DFT results

| Crystal | Space group | System | Theory | Result | lab value |
|---|---|---|---|---|---|
| Sc$_2$(CN$_2$)$_3$ | R-3c | - | DFT (r2SCAN) | atomic volume 13.5 Å3/atom | - |
| Pb$_5$Zr$_2$Ti$_3$O$_{15}$ | Pmm2 | - | DFT (r2SCAN) | electronic contribution to the dielectric constant 5.81; optical index n 2.41; Δn 0.071; reflectance R (hν < E$_g$) 0.171; α$_e$ 50.4 Å³ per formula unit; frequency of the highest polar LO mode 818 1/cm | PbZr0.4Ti0.6O3 (alloy, P4mm): refractive index 2.5 (film, at 800 nm, ellipsometry) |
| GaAlAsP | R3m | electrons as charge carriers | HSE06 with spin–orbit coupling | maximum power factor divided by relaxation time at 300 K with a Seebeck coefficient magnitude of at least 100 μV/K 13 ×10¹⁰ W/(m K² s); maximum power factor divided by relaxation time at 600 K with a Seebeck coefficient magnitude of at least 100 μV/K 48 ×10¹⁰ W/(m K² s) | - |
| Bi$_2$Te$_2$Se | P2$_1$/m | - | r2SCAN and r2SCAN+rVV10 | frequency of the highest polar LO mode 167 1/cm | - |
| LuBiO$_3$ | R3c | - | DFT (r2SCAN) | Raman shift Δν̃ of the most intense peak 72 1/cm; percentage of the total Raman spectral area in the strongest line 24; Raman efficiency of the strongest peak 870 ×10⁻⁹ per cm per sr; total Raman scattering efficiency 3600 ×10⁻⁹ per cm per sr; average electronic dielectric constant 5.00 | - |
| Cu2InGaS4 | I-4 | - | DFT (r2SCAN) | r.m.s. amplitude of thermal vibration of Cu along the c-axis at T = 298 K 0.122 Å; u$_{rms}$,⊥c(Cu, 298 K) 0.125 Å; r.m.s. amplitude of thermal vibration of In along the c-axis at T = 298 K 0.098 Å; u$_{rms}$,⊥c(In, 298 K) 0.100 Å; r.m.s. amplitude of thermal vibration of Ga along the c-axis at T = 298 K 0.092 Å; u$_{rms}$,⊥c(Ga, 298 K) 0.094 Å | - |
| K$_2$Se$_2$O$_7$ | C2/c | - | DFT (r2SCAN) | centre of the most intense infrared absorption band 929 1/cm; integrated molar absorption coefficient of the strongest IR band 711 km/mol; total IR intensity 3424 km/mol; frequency of the highest polar LO mode 992 1/cm | - |
| InNb3(PO4)6 | R3 | - | DFT (r2SCAN) | Raman shift Δν̃ of the most intense peak 1285 1/cm; percentage of the total Raman spectral area in the strongest line 18; Raman efficiency of the strongest peak 150 ×10⁻⁹ per cm per sr; total Raman scattering efficiency 870 ×10⁻⁹ per cm per sr; average electronic dielectric constant 3.25 | - |